{"formula": "gamma′-AlNi3", "sg": "Pm-3m", "xc": "PBE", "crystal density [g cm⁻³]": 7.435, "average distance from each atom to its closest neighbor [Å]": 2.522, "length of lattice vector a [Å]": 3.566, "average distance between Ni and its 12 nearest neighbours [Å]": 2.522, "average distance between Al and its 12 nearest neighbours [Å]": 2.522, "experiment": "density 7.5 g/cm³, a = 3.57 Å (property table)"}
{"formula": "intermetallic Ag2Au3Bi", "sg": "R32", "xc": "PBE", "crystal density [g cm⁻³]": 13.94, "average distance from each atom to its closest neighbor [Å]": 2.910, "length of lattice vector a [Å]": 5.507, "unit-cell parameter c [Å]": 13.82, "average distance between Au and its 12 nearest neighbours [Å]": 3.069, "average distance between Ag and its 12 nearest neighbours [Å]": 3.057}
{"formula": "Th4AsP3", "sg": "Im-3m", "xc": "r²SCAN", "crystal density [g cm⁻³]": 9.894, "average distance from each atom to its closest neighbor [Å]": 3.103, "length of lattice vector a [Å]": 7.165, "average distance between P and its 8 nearest neighbours [Å]": 3.103, "average distance between As and its 8 nearest neighbours [Å]": 3.103}
{"formula": "Na2AgAs", "sg": "Cmcm", "xc": "PBE", "crystal density [g cm⁻³]": 4.052, "average distance from each atom to its closest neighbor [Å]": 2.803, "length of lattice vector a [Å]": 8.890, "b [Å]": 7.390, "unit-cell parameter c [Å]": 5.708, "average distance between As and its 2 nearest neighbours [Å]": 2.560}
{"formula": "Ni12AlGeSi2", "sg": "I4/mmm", "xc": "PBE", "crystal density [g cm⁻³]": 8.054, "average distance from each atom to its closest neighbor [Å]": 2.469, "length of lattice vector a [Å]": 5.006, "unit-cell parameter c [Å]": 14.15, "average distance between Ge and its 12 nearest neighbours [Å]": 2.528, "average distance between Al and its 12 nearest neighbours [Å]": 2.525}
{"formula": "Mg2Zn2SiGeS8", "sg": "C2/m", "xc": "r²SCAN", "crystal density [g cm⁻³]": 3.313, "average distance from each atom to its closest neighbor [Å]": 2.366, "length of lattice vector a [Å]": 12.54, "b [Å]": 7.249, "unit-cell parameter c [Å]": 7.227, "∠(a, c) of the conventional cell [degrees]": 125.1}
{"formula": "Ti2V4TaNbSi8", "sg": "Amm2", "xc": "PBEsol", "crystal density [g cm⁻³]": 5.882, "average distance from each atom to its closest neighbor [Å]": 2.564, "length of lattice vector a [Å]": 7.982, "b [Å]": 5.979, "unit-cell parameter c [Å]": 9.442, "average distance between Nb and its 12 nearest neighbours [Å]": 2.748}
{"formula": "Sr2TiRuO6 (strontium titanium ruthenium oxide)", "sg": "I4/m", "xc": "PBE", "crystal density [g cm⁻³]": 5.673, "average distance from each atom to its closest neighbor [Å]": 2.111, "length of lattice vector a [Å]": 5.573, "unit-cell parameter c [Å]": 7.919, "average distance between Ru and its 6 nearest neighbours [Å]": 1.989, "average distance between Ti and its 6 nearest neighbours [Å]": 1.968}